1. hexagonal O3W in P6/mmm, no. 191: DFT (PBE) atomic volume 15 Å³ per atom [expt.: volume = 14.99 Å³/atom (diffraction)]
2. CdCoCuF6 in P-31c, no. 163: PBE+U atomic volume 13 Å³ per atom
3. CdS in P63/mmc, no. 194: DFT (PBE) atomic volume 21 Å³ per atom [expt.: CdS (F-43m): volume = 24.81 Å³/atom (diffraction)]
4. thiospinel Co3S4: r2SCAN meta-GGA atomic volume 14 Å³ per atom [expt.: volume = 14.84 Å³/atom (diffraction)]
5. NiSi2 in Fm-3m, +3% biaxial strain in the (111) plane: r2SCAN meta-GGA atomic volume 14 Å³ per atom [expt.: unstrained NiSi2 (Fm-3m): volume = 13.17 Å³/atom (diffraction)]
6. Ga4SSeTe2 in P3m1, no. 156: PBE+D3(BJ) atomic volume 27 Å³ per atom
7. Ga2PN in P-4m2, at 2 GPa: DFT (PBE) atomic volume 16 Å³ per atom
8. Hf2S2SeTe in P3m1, no. 156: PBE+D3(BJ) atomic volume 24 Å³ per atom
9. Bi2O2Se in I4/mmm, no. 139, +0.8% (001) biaxial strain: MACE-MPA-0 (machine-learned potential) atomic volume 19 Å³ per atom [expt.: unstrained Bi2O2Se (I4/mmm): volume = 18.49 Å³/atom (diffraction)]
10. Ga2N4ScY in Cm, no. 8: DFT-LDA atomic volume 11 Å³ per atom
11. Sr2TiSnO6 in P4/mmm: rigid-ion Morse (force field) atomic volume 13 Å³ per atom
12. SnMgO2 in P21/m: PBE+D3(BJ) atomic volume 16 Å³ per atom
13. cubic BaF2 in Fm-3m, no. 225, +0.8% [111] uniaxial strain: DFT (PBE) (remark: doubtful) atomic volume 20 Å³ per atom [expt.: unstrained BaF2 (Fm-3m): volume = 19.86 Å³/atom (diffraction)]
14. CdO2Sn in P4/nmm, no. 129: MACE-MPA-0 (machine-learned potential) atomic volume 20 Å³ per atom
15. Cs in Im-3m, no. 229: PET-OMAD-S (machine-learned potential) atomic volume 109 Å³ per atom [expt.: volume = 111.66 Å³/atom (78 K, diffraction)]
16. C5Ti8 in R-3m, no. 166: GFN1-xTB (tight binding) atomic volume 12 Å³ per atom
17. Co4GeNb9 in I4/mcm, no. 140: DFT (PBE) atomic volume 16 Å³ per atom
18. Ta3VO10 in Pm, +1.5% biaxial strain in the (100) plane: PET-MAD-S 1.6 (machine-learned potential) atomic volume 14 Å³ per atom
19. Na2CO3 in C2/m, +1.5% biaxial strain in the (001) plane: DFT (PBEsol) atomic volume 12 Å³ per atom [expt.: unstrained Na2CO3 (C2/m): volume = 11.52 Å³/atom (diffraction)]
20. AsIn3Sb2 in P3m1, no. 156: DFT (PBEsol) atomic volume 32 Å³ per atom
21. NbO4Ti in Pmma, no. 51, -2.25% [010] uniaxial strain: MACE-MPA-0 (machine-learned potential) atomic volume 19 Å³ per atom
22. Ge4NiPd3 in Pm, no. 6: RPBE atomic volume 16 Å³ per atom
23. MoTe4W in P-6m2, no. 187, +1% (0001) biaxial strain: rev-vdW-DF2 atomic volume 26 Å³ per atom
24. HgPb2Te3 in Immm, no. 71: PET-OMat-S (machine-learned potential) atomic volume 33 Å³ per atom